Calculated properties

Q: What does r2SCAN give for Sr8Cr7WO32(111) surface in P1, No. 1 (nonmagnetic calculation)?
A: The surface energy γ is 0.36 J/m2.

Task: estimate the r²SCAN+D4 result for Ag2IF·H2O in P2_1, No. 4.
Answer: D_calc 5.68 g cm⁻³ and energy relative to competing phases -13 meV per atom

Q: What does r²SCAN+rVV10 give for 6R-calcium disilicide in R-3m, No. 166?
A: The D_calc is 2.46 g cm⁻³, the energy relative to competing phases is -16 meV per atom, the cohesive energy of the solid is 4.39 eV per atom and the DOS(E_F) is 0.15 per eV per atom.
Experimentally, CaSi2 (R-3m) has a density of 2.5 g/cm³ (C12).

Q: What does r2SCAN give for Ca4AlTi3Si4O19F in P-1?
A: The cell volume per atom is 11.3 Å3/atom.

Q: What does r2SCAN give for ThCr2Si2-type PuCo2Si2?
A: The formation energy from the elements is -0.63 eV per atom.

Task: estimate the r2SCAN result for Ta2NbRh3(101) surface in Pmma, No. 51 (remark: perhaps lowered by a distortion).
Answer: surface energy γ 2.55 J/m2

Q: What does r2SCAN give for cubic rhenium trioxide in Pm-3m, No. 221 (nonmagnetic calculation)?
A: The formation energy from the elements is -1.76 eV per atom.
Measurements on ReO3 (Pm-3m) find a formation enthalpy of -588.9 kJ/mol, or -1.526 eV/atom (298 K, Barin thermochemical tables).

Q: What does r2SCAN give for PaSbO5(011) surface in Cmce, No. 64?
A: The ionization potential (IP) is 6.42 eV.